Simulation summary

Compound & Symmetry & Case & experiment & Functional & Bulk modulus K [GPa] \\
\hline
LiBeAs & P63/mmc & - & - & PET-OMat-S (machine-learned potential) & 50 \\
MgLi2SnTe4 & I-4 & - & - & SevenNet-l3i5 (machine-learned potential) & 26 \\
tetragonal TaTiSi2P2 & #99 & - & - & GGA-PBEsol & 168 \\
rhombohedral HgZn3Se3Te & #160 & - & - & PET-OMAD-S (machine-learned potential) & 55 \\
orthorhombic TiFeB2 & #38 & - & - & GGA-PBEsol & 240 \\
cubic Sc3AlN & #221 & - & - & GGA-PBEsol & 117 \\
monoclinic Ta3Al2Si4 & #5 & - & - & GGA-PBEsol & 177 \\
LaGaIn2O6 & R-3 & - & - & HSE & 134 \\
hexagonal TiCu2 & #191 & - & - & LDA & 169 \\
orthorhombic La2Ag2ZnHgGa4 & #21 & - & - & MACE-MPA-0 (machine-learned potential) & 71 \\
CsRbK2S2 & P4mm & - & - & PET-MAD-S 1.6 (machine-learned potential) & 18 \\
KCs4CuO2Se & P4/mmm & - & - & GGA-PBEsol & 22 \\
Ta4CuAgAl6 & C2/m & - & - & GGA-PBEsol & 154 \\
tetragonal lanthanum orthovanadate & #88 & input structure in space group C2/c & LaVO4 (P21/c): bulk modulus 106 GPa (equation of state) & r²SCAN & 134 \\
tetragonal LiBaSH & #129 & - & - & LDA & 38 \\
tetragonal BeAg2SnTe4 & #121 & - & - & PET-OMAD-S (machine-learned potential) & 47 \\